Simulation summary

Formula; Space group; observed; Method; Remark; top zone-centre optical mode [cm⁻¹]
GaDy3O6; Cmc21; -; r2SCAN; without LO-TO splitting; 677
RhLaSe; F-43m; -; r2SCAN+rVV10; without LO-TO splitting; 161
NaSrCoH6; F-43m; -; r2SCAN; without LO-TO splitting; 1840
Pr2ScRhO6; P21/c; -; PBEsol; without LO-TO splitting; 675
TlPSe2S; Immm; -; r2SCAN; without LO-TO splitting; 514
CaLiF3; Pm-3m; -; r2SCAN; without LO-TO splitting; 589
perovskite TaKO3; -; highest zone-centre phonon 838 cm⁻¹ (cubic perovskite, 232 K, infrared reflectance); r2SCAN+rVV10; without LO-TO splitting; 541
Pb2MgWO6; Fm-3m; -; HSE06; without LO-TO splitting; 867
Hf2CeO6; Pca21; -; r2SCAN; without LO-TO splitting; 779
Sr2LuNbO6; P21/c; -; r2SCAN; without LO-TO splitting; 792
VRbB2O6; Pmn21; -; r2SCAN; without LO-TO splitting; 1514
PbBrF; P4/nmm; -; HSE06; without LO-TO splitting; 273
CaMgOsH6; F-43m; -; r2SCAN; without LO-TO splitting; 2044
Be2NaK3F8; P-3m1; -; r2SCAN+rVV10; without LO-TO splitting; 948
AlCdBO4; I-4; -; r2SCAN; without LO-TO splitting; 929
W2InRbO8; P-3m1; -; HSE06; without LO-TO splitting; 1037
YLiF4; I41/a; highest zone-centre phonon 447 cm⁻¹ (Raman); r2SCAN; without LO-TO splitting; 473
ZnBeLi2As2; P-4m2; -; r2SCAN; without LO-TO splitting; 425
GaLi2NaF6; R3; -; r2SCAN; without LO-TO splitting; 545
Be2AlF7; P21; -; r2SCAN+rVV10; without LO-TO splitting; 965
Tl2HfF6; F-43m; -; r2SCAN; without LO-TO splitting; 603
CdCl2-type CdBr2; R-3m; -; r2SCAN+rVV10; without LO-TO splitting; 164
AgDy3GeS7; P63; -; r2SCAN; without LO-TO splitting; 430
SnPb2TeSe2; P-3m1; -; r2SCAN+rVV10; without LO-TO splitting; 144
NiSiSe; Pca21; -; r2SCAN+rVV10; without LO-TO splitting; 383
Ba3I5Cl; Amm2; -; r2SCAN+rVV10; without LO-TO splitting; 161
CuY2KS4; Cmcm; -; r2SCAN+rVV10; without LO-TO splitting; 344
MgNa2SiS4; Pc; -; r2SCAN; without LO-TO splitting; 543
rhombohedral AlBiO3; R3c; -; r2SCAN; without LO-TO splitting; 743
NbTiYO6; P212121; -; r2SCAN; without LO-TO splitting; 861
ThNF; R-3m; -; HSE06; without LO-TO splitting; 577
2H-TaLiSe2; -; -; r2SCAN; without LO-TO splitting; 399